Q: What does r²SCAN give for SrNiRuGe2 (space group #119) ((100) in-plane biaxial strain of -1.6%)?
A: The theoretical bandgap energy is 0.0 eV.

Q: What does SCAN+rVV10 give for V2RhPt (space group P4/mmm)?
A: The theoretical bandgap energy is 0.0 eV.

Q: What does DFT-LDA give for SnGeSe2 (space group Pm) (-1.5% uniaxial strain along [010])?
A: The theoretical bandgap energy is 0.5 eV.

Task: estimate the OFR2 result for Sc5RhPd4 (space group #123).
Answer: theoretical bandgap energy 0.0 eV

Q: What does GGA-PBEsol give for In2MnZnF6 (space group Fm-3m) (-3% uniaxial strain along [110], other dimensions held)?
A: The theoretical bandgap energy is 1.3 eV.

Task: estimate the vdW-DF-cx result for Sr3In2O6 (space group #139).
Answer: theoretical bandgap energy 1.0 eV

Task: estimate the GGA-PBEsol result for lithium iron(III) oxide (space group #141) (udud magnetic order).
Answer: theoretical bandgap energy 0.0 eV

Q: What does HSE06+D3(BJ) give for C6N6Se3 (space group #11)?
A: The theoretical bandgap energy is 0.9 eV.

Task: estimate the HSEsol result for naldrettite (Pd2Sb).
Answer: theoretical bandgap energy 0.0 eV

Q: What does PBE0 give for Zn2SnTe4 (space group #121)?
A: The theoretical bandgap energy is 1.9 eV.

Q: What does vdW-DF3-opt1 give for zinc aluminate spinel (-0.5% uniaxial strain parallel to [110])?
A: The theoretical bandgap energy is 4.0 eV.

Q: What does rVV10 give for C2H8BrNOGe (space group P-1) (at 4.5 GPa)?
A: The theoretical bandgap energy is 3.2 eV.

Q: What does N12 give for IrIn6O12 (space group R-3) (+1% uniaxial strain along [0001])?
A: The theoretical bandgap energy is 0.0 eV.

Q: What does N12-SX give for C14H24N2NiO15P4 (space group C2/c) (-1% biaxial strain in the (001) plane)?
A: The theoretical bandgap energy is 4.1 eV.

Q: What does vdW-DF give for Pt2In3 (space group #164) (under uniaxial strain of -3% in the [11-20] direction, other dimensions fixed)?
A: The theoretical bandgap energy is 0.0 eV.

Q: What does HSE give for ordered Cs0.5K0.5InF3 (space group #146) ((10-10) in-plane biaxial strain of +0.8%)?
A: The theoretical bandgap energy is 4.1 eV.

Q: What does HSE give for LiGaSnSe4 (space group #5)?
A: The theoretical bandgap energy is 2.5 eV.

Task: estimate the HSE result for KGaBr6 (space group #1) (-2% uniaxial strain parallel to [001]).
Answer: theoretical bandgap energy 3.4 eV

Measurements on LaGaO3 (Pnma) at ambient pressure find a band gap of 4.4 eV.
Q: What does GGA-PBEsol give for rhombohedral lanthanum gallate (under 3 GPa)?
A: The theoretical bandgap energy is 3.9 eV.

Experiment gives unstrained Cu2HgGeS4 (high-temperature orthorhombic, Pmn21) a band gap of 1.6 eV.
Task: estimate the BEEF-vdW result for wurtzite-stannite Cu2HgGeS4 (under biaxial strain of +2.25% in the (010) plane, other dimensions fixed) (remark: doubtful: the gap is so narrow that the bands may be crossed or inverted).
Answer: theoretical bandgap energy 0.1 eV

Q: What does HSE06+D3 give for ICl3 (space group P-1)?
A: The theoretical bandgap energy is 2.9 eV.

Task: estimate the r2SCAN+D3(BJ)-ATM result for C16H24Cl2N2O4 (space group #2) ((001) in-plane biaxial strain of +2%).
Answer: theoretical bandgap energy 1.8 eV

Task: estimate the evGW@r2SCAN result for ordered Mg0.5Zn0.5Co2S4 (space group #216) (under biaxial strain of -3% in the (111) plane, other dimensions fixed) (remark: doubtful: the k-points may have missed a band edge, or a crossing of bands).
Answer: theoretical bandgap energy 1.7 eV

Task: estimate the GGA-PBEsol result for Ba2SrI6 (space group #189) (+0.8% uniaxial strain parallel to [11-20]).
Answer: theoretical bandgap energy 2.6 eV